Simulation summary

AlFe2Si3 in P2_1/c, no. 14 | DFT-r2SCAN | shear modulus: 116 GPa | Young's modulus: 279 GPa
copper dithiocyanate (Cu(SCN)2) in P-1, no. 2 | r2SCAN+rVV10 | largest atomic moment: 0.48 μB | magnetisation: 0.00 T | lead of parallel spins over the best other order: -19 meV per magnetic atom [observed: ordered moment = 0.3 μB (triclinic chain structure, for Cu, 1.4 K, powder neutron diffraction)]
Li6GeSbS2 in I4/mmm, no. 139 | r2SCAN, from the optical spectrum | plasma energy of the free electrons: 5.32 eV
MgAg2GeTe4 in I-4, no. 82, temperature: 900, bands: hse06, carriers: holes, doping: 19 | strained cells' stresses (r2SCAN) | longitudinal modulus, as AMSET was given it: 60 GPa
Mg2ZnO3 in Immm | DFT-r2SCAN | density: 4.75 g/cm³ | energy above competing phases: 30 meV/atom | cohesive energy: 4.73 eV/atom
CuAuBe2 in Fm-3m, (111) surface | DFT-r2SCAN | surface energy: 1.58 J/m²
BiGa2Sb in I-42d, no. 122 | r2SCAN+rVV10 | transmittance of daylight through a film 10 nm thick: 32 % | plasmonic quality −ε1/ε2 at 633 nm: 0.00 | reflectance at 633 nm: 46 % | contrast of the reflectance between polarisations at 633 nm: 2 points
Th6Rb12Se19 in Cm, no. 8 | r2SCAN+rVV10 | shear modulus: 13 GPa | Young's modulus: 34 GPa
DyCoO3 in Pnma | r2SCAN+U (remark: 4f moments left out) | net magnetic moment: 0.00 μB per atom
YInN2 in R-3m | r2SCAN+rVV10 | net magnetic moment: 0.00 μB per atom
GaIn2Pd2 in P-3m1, no. 164 | DFT-r2SCAN | density: 9.16 g/cm³ | energy above competing phases: 8 meV/atom | cohesive energy: 3.72 eV/atom | states at Fermi level: 0.25 per eV per atom
PtSbAs in P2_13, no. 198 | r2SCAN+rVV10 | density: 10.72 g/cm³ | energy above competing phases: 18 meV/atom | cohesive energy: 4.54 eV/atom
Sn3Ge4Si in Pmn21 | r2SCAN+rVV10 | formation energy: 0.05 eV per atom
Nb3NiBiPb3O13 in Pc, no. 7 | DFT-r2SCAN | formation energy: -2.12 eV per atom
AgPd2Si3Sb2P6 in I-42m, no. 121 | DFT-PBEsol | formation energy: -0.22 eV per atom
Mg3Se2S in P63/mmc | DFT-HSE06 | complexity factor of the electrons in HSE06: 3.6 | electron mass in HSE06, in the lightest direction: 0.35 mₑ | electron mass in HSE06, in the heaviest direction: 0.78 mₑ | least vertical distance from the electrons' band to the next, near its edge, in HSE06: 0.11 eV | assured complexity factor of the electrons in HSE06: 3.6 | assured density-of-states mass of the electrons in HSE06: 1.00 mₑ
Mo6V2Ti (11-22) in P-31m, no. 162 | DFT-r2SCAN | work function: 3.92 eV
Nb6Ta3H5O7 (201) in P4/mmm, no. 123 | DFT-r2SCAN | surface energy: 1.71 J/m²
TiMgCu2O4 in P2/m, no. 10 | HSE06, on the structure from r2SCAN+U, of the electrons alone, at long wavelengths | refractive index in HSE06: 2.326 | birefringence in HSE06: 0.178
LiGeAsO5 in P-1, no. 2, temperature: 300 | Boltzmann equation in PET-MAD, on a structure that the potential relaxed and DFT didn't | mean lattice thermal conductivity at 300 K by the Boltzmann equation in a learned potential: 18.98 W/(m K) | lattice thermal conductivity in its best direction at 300 K by the Boltzmann equation in a learned potential: 27.06 W/(m K) | lattice thermal conductivity in its worst direction at 300 K by the Boltzmann equation in a learned potential: 5.22 W/(m K) | ratio of the best direction's lattice thermal conductivity to the worst's at 300 K by the Boltzmann equation in a learned potential: 5.19 | mean lattice thermal conductivity with one isotope of each element at 300 K by the Boltzmann equation in a learned potential: 19.22 W/(m K) | mean width of the phonons, as a share of their frequency, at 300 K by the Boltzmann equation in a learned potential: 1.53 %
Ga2SrAs2 in P6_3/mmc, no. 194 | DFT-r2SCAN | formation energy: -0.78 eV per atom
Bi2CdCs4 in R-3m, no. 166, temperature: 300 | DFT-HSE06 | lattice thermal conductivity along c at 300 K by the Boltzmann equation in HSE06: 0.29 W/(m K)
NaSbTeO6 in P321, no. 150 | DFT-HSE06 | computed least direct gap: 3.37 eV
molybdic anhydride (MoO3) in P6_3/m, no. 176, temperature: 300 | r2SCAN+U | lattice thermal conductivity in its best direction at 300 K by the Boltzmann equation in r2SCAN+U: 9.29 W/(m K) | mean lattice thermal conductivity with one isotope of each element at 300 K by the Boltzmann equation in r2SCAN+U: 4.25 W/(m K) | share of the heat-carrying phonons' scattering that is by four-phonon collisions at 300 K by the Boltzmann equation in r2SCAN+U: 15.5 % | free path beyond which half of the heat is carried at 300 K by the Boltzmann equation in r2SCAN+U: 26.0 nm | lattice thermal conductivity along a at 300 K by the Boltzmann equation in r2SCAN+U: 1.64 W/(m K) | lattice thermal conductivity along b at 300 K by the Boltzmann equation in r2SCAN+U: 1.64 W/(m K)